{"compound": "(0001)-oriented hexagonal Ru₃Fe surface", "space_group": "P6₃/mmc, No. 194", "system": "slab thickness = 8.3 Å", "method": "LDA", "remark": "doubtful", "work function Φ [eV]": 5.4}
{"compound": "(10-10)-oriented NiAs-type SnPt surface", "space_group": "P6₃/mmc, No. 194", "system": "slab thickness = 3.6 Å", "method": "WC", "work function Φ [eV]": 4.5}
{"compound": "monoclinic WNbS₄", "space_group": "Cm, No. 8", "system": "sheet, 1-layer", "method": "LDA", "work function Φ [eV]": 6.1}
{"compound": "MoNb", "system": "(100) film, thickness of about 8 Å, with substitution of the outermost Mo by Re", "method": "PBE", "work function Φ [eV]": 3.9}
{"compound": "Mo", "space_group": "Im-3m", "system": "(111) surface, 6.3 Å film", "method": "PBEsol", "work function Φ [eV]": 4.0, "experimental value": "work function = 4.3 eV (single crystal, (111) face, thermionic emission)"}
{"compound": "(100)-oriented orthorhombic NiPtSi₂ surface", "space_group": "Pmn2₁, No. 31", "system": "slab thickness = 7.0 Å", "method": "PBEsol", "work function Φ [eV]": 4.9}
{"compound": "(111)-oriented fcc Rh surface", "system": "slab thickness = 6.5 Å", "method": "r2SCAN", "work function Φ [eV]": 5.0, "experimental value": "work function = 5.46 eV (single crystal, (111) face, recommended value from a review of measurements)"}
{"compound": "Janus PtSSe", "space_group": "P3m1, No. 156", "system": "sheet, N = 3 layers", "method": "PBE+D3(BJ)", "remark": "doubtful", "work function Φ [eV]": 4.3}
{"compound": "GeSSe", "space_group": "P3m1", "system": "sheet, 3 layers", "method": "PBE+D3(BJ)", "remark": "doubtful", "work function Φ [eV]": 5.9}
{"compound": "NiS", "system": "(001) film, thickness of about 14 Å, with substitution of the outermost S by O", "method": "PBEsol", "work function Φ [eV]": 5.5}
{"compound": "MoN", "space_group": "P63/mmc", "system": "(11-20) surface, 4.3 Å film", "method": "PBE", "work function Φ [eV]": 4.0, "experimental value": "MoN (phase not stated): work function = 5.33 eV (capacitor top electrode material)"}
{"compound": "(11-20)-oriented hexagonal CuPt surface", "space_group": "P-6m2, No. 187", "system": "slab thickness = 8.2 Å", "method": "PBE", "work function Φ [eV]": 4.9}
{"compound": "(001)-oriented tetragonal In₃Ru surface", "space_group": "P4₂/mnm, No. 136", "system": "slab thickness = 3.6 Å", "method": "PBEsol", "work function Φ [eV]": 4.1}
{"compound": "TaNb2CN2", "space_group": "Imm2", "system": "(010) surface, 6.6 Å film", "method": "PBEsol", "work function Φ [eV]": 3.0}
{"compound": "(100)-oriented monoclinic Ni₄VZr surface", "space_group": "C2/m, No. 12", "system": "slab thickness = 3.9 Å", "method": "PBEsol", "work function Φ [eV]": 4.9}
{"compound": "Ni3Al4", "space_group": "C2/m", "system": "(001) surface, 4.5 Å film", "method": "AM05", "work function Φ [eV]": 4.2}